compound  space group  case  experiment  theory  remark  result
BaCaZn2  R3m  -  -  PBEsol  -  C13 12.60 GPa; C33 22.27 GPa; C44 6.36 GPa; Poisson's ratio (Hill) 0.300; v_L (polycrystal) 2.860 km s⁻¹; polycrystalline transverse sound velocity 1.528 km s⁻¹
YCoZn4  F-43m, no. 216  at 5 GPa  -  rSCAN  -  conduction-band effective mass 0.74 m0
TaO2  P21/c, no. 14  -  -  HSE06  -  average nearest-neighbor distance at the 6-coordinate Ta site 2.055 Å
CrF5  C2/m, no. 12  lattice fixed to that of MoF5  -  LDA  -  net spin moment 0.17 μ_B/atom
Al4N2AsSb  P-4m2, no. 115  -  -  LDA  -  DOS within ~0.2 eV of E_F 0.240 states/eV per atom
Hf3SiC  Cmcm, no. 63  ε_biax = -0.8% in the (001) plane  -  PBEsol  -  theoretical band gap 0.00 eV
Hf2N2Se  Immm, no. 71  -  -  SevenNet-0+D3(BJ) (machine-learned potential)  -  Debye temperature from elastic constants 282.5 K
Ir2Si  Fm-3m, no. 225  -  Ir2Si (Pnma): density 17.066 g/cm³ (X-ray)  r²SCAN  doubtful  volumetric mass density 15.44 g/cc
Li2Sn3SiTe6  C2/m, no. 12  -  -  PBEsol  -  DOS within ~0.4 eV of E_F 0.358 states/eV per atom
Pt3Al  Pm-3m  -1.6% biaxial strain in the (110) plane  -  LAK  -  DOS within ~0.2 eV of E_F 0.655 states/eV per atom; Fermi velocity averaged over the Fermi surface 3.976 10⁵ m/s; E_strained − E_unstrained 8.748 meV atom⁻¹; ⟨σ_∥⟩ (tension positive) -5.739 GPa
V3Co2Pt  P4/mmm, no. 123  -  -  PBEsol  doubtful  Debye temperature from elastic constants 457.4 K
C2H6Se6  P21/c  -0.5% uniaxial strain along [010]  -  rVV10  -  cell volume per atom 18.3 Å³ per atom
Mg2Sc2Pd3Pt9  Cm, no. 8  Cm ordering, 42% unlike pairs  -  PET-OMAD-S (machine-learned potential)  -  Debye temperature from elastic constants 309.7 K
PdPtSi2  P4mm, no. 99  -  -  PBEsol  without LO-TO splitting  maximum zone-center phonon frequency (no LO-TO splitting) 374 cm-1
CaFeIrGe2  I-4m2  -  -  PBEsol  -  volumetric mass density 8.501 g/cc; mean NN distance 2.545 Å; lattice parameter a 4.062 Å; cell parameter along the c axis 10.26 Å; average nearest-neighbor distance at the 4-coordinate Fe site 2.394 Å
C2Cl4N3P  Cmcm, no. 63  -  -  r2SCAN+rVV10  -  theoretical min. direct gap 3.952 eV
Cr7S8  C2/m  -  -  MACE-MPA-0 (machine-learned potential)  not the ground state  ΔE_f -0.58 eV/atom
zinc-blende CdS  -  -  CdS (wurtzite, P63mc): bulk modulus 62.6 GPa  PBEsol  -  bulk elastic modulus 61 GPa
C6H5BrN2  P-1, no. 2  at 4 GPa  -  HSE06+D3  -  cell volume per atom 10.0 Å³ per atom
CuInS2  Fdd2, no. 43  I-4-ordered  -  r²SCAN  -  total-energy difference E − E(ordered I-42d) -0.001 meV atom⁻¹
BaNiS2O8  R-3  on the lattice of BaNiSe2O8  -  r²SCAN  -  mean NN distance 1.655 Å; average nearest-neighbor distance at the 4-coordinate S site 1.483 Å
ZrPt3  I4/mmm  -  ZrPt3 (Pm-3m): volume 15.88 Å³/atom (diffraction)  LDA  -  cell volume per atom 15.7 Å³ per atom
RuNi3Ge2Si2  Amm2, no. 38  uniaxial strain ∥ [010]: -2%  -  r²SCAN  -  lattice parameter a 3.124 Å; unit-cell parameter b 6.597 Å; cell parameter along the c axis 9.748 Å; volumetric mass density 7.912 g/cc; mean NN distance 2.362 Å; smallest first-neighbour distance of germanium 2.379 Å
KRbLa2O4  P-6m2, no. 187  -  -  r²SCAN  -  hole eff. mass (directional harmonic avg.) 1.743 m0; G_VRH 34.15 GPa; VRH Young's modulus 88.30 GPa; C11 159.1 GPa; C12 58.84 GPa